Simulation summary

- ThZrSb [I4/mmm, no. 139]: r²SCAN+rVV10 V/N 26.8 Å³ per atom
- VO₂(ClO₂) [Cmc2₁, no. 36]: r²SCAN+rVV10 V/N 13.6 Å³ per atom
- MgMnB₄ [Cmmm, no. 65]: r²SCAN V/N 8.7 Å³ per atom
- Sr₃Al₄Ge₄ [Immm, no. 71]: r²SCAN V/N 23.5 Å³ per atom
- cesium dibromochloride [Pmc2₁, no. 26]: r²SCAN+rVV10 V/N 36.5 Å³ per atom
- NaCrSn2Se6 [P-31m]: r²SCAN+rVV10 V/N 26.7 Å³ per atom
- cadmium gallium selenide [R-3m, no. 166]: r²SCAN+D4 V/N 25.0 Å³ per atom; vs experimental value: CdGa2Se4 (I-4): volume = 25.28 Å³/atom (diffraction)
- Ca₃Ir₄Al₄ [I-43m, no. 217]: r²SCAN V/N 20.1 Å³ per atom
- Hg₂GeO₄ [Fddd, no. 70]: r²SCAN+rVV10 V/N 14.3 Å³ per atom; vs experimental value: volume = 14.35 Å³/atom (diffraction)
- In(CN₂)F [Pmmm, no. 47]: HSE06 V/N 15.1 Å³ per atom
- NaPtAs [P213]: r²SCAN V/N 22.4 Å³ per atom
- cesium auride [P6₃/mmc, no. 194]: r²SCAN+rVV10 V/N 38.7 Å³ per atom; vs experimental value: CsAu (Pm-3m): volume = 38.71 Å³/atom (diffraction)
- RbAgCd₄As₂ [R-3m, no. 166]: GGA-PBE V/N 28.3 Å³ per atom
- tr6-calcium digermanide: r²SCAN V/N 23.4 Å³ per atom
- Ga₃AsP₂ [Imm2, no. 44]: r²SCAN V/N 21.0 Å³ per atom
- MgPtPb [F-43m, no. 216]: r²SCAN+rVV10 V/N 22.0 Å³ per atom
- iron tetranitride [Fd-3m, no. 227]: r²SCAN V/N 34.5 Å³ per atom
- Bi₂OS₂ [P4/nmm, no. 129]: rev-vdW-DF2 V/N 22.0 Å³ per atom
- K2PbH2S3 [P1]: r²SCAN+rVV10 V/N 23.6 Å³ per atom
- Rb2Mg2HF5 [P4/mmm]: r²SCAN V/N 13.4 Å³ per atom
- stibiocolumbite (NbSbO₄): r²SCAN+rVV10 V/N 13.4 Å³ per atom; vs experimental value: volume = 13.47 Å³/atom (diffraction)
- germanium diiodide [P6₃mc, no. 186]: r²SCAN+rVV10 V/N 35.5 Å³ per atom; vs experimental value: GeI2 (P-6m2): volume = 32.94 Å³/atom (diffraction)
- cubic thallium(I) hexafluorosilicate: HSE06 V/N 17.9 Å³ per atom
- BaSiP₂ [I-42d, no. 122]: r²SCAN+rVV10 V/N 24.4 Å³ per atom
- barium acetylide [R-3m, no. 166]: r²SCAN+rVV10 V/N 23.5 Å³ per atom
- Sn₃SeS₂ [Pnma, no. 62]: r²SCAN V/N 26.5 Å³ per atom
- Rb2PtS2 [Immm]: HSE06 V/N 26.6 Å³ per atom; vs experimental value: volume = 26.33 Å³/atom (diffraction)
- MgPdAg₂ [P4/mmm, no. 123]: GGA-PBEsol V/N 16.0 Å³ per atom
- NiHfS2 [R3m]: r²SCAN+rVV10 V/N 17.7 Å³ per atom
- Sc₂MgFe [P4/mmm, no. 123]: r²SCAN V/N 20.1 Å³ per atom
- Nb2BeN [Cmcm]: r²SCAN V/N 11.8 Å³ per atom
- YAgSe₂ [R-3m, no. 166]: r²SCAN+rVV10 V/N 23.7 Å³ per atom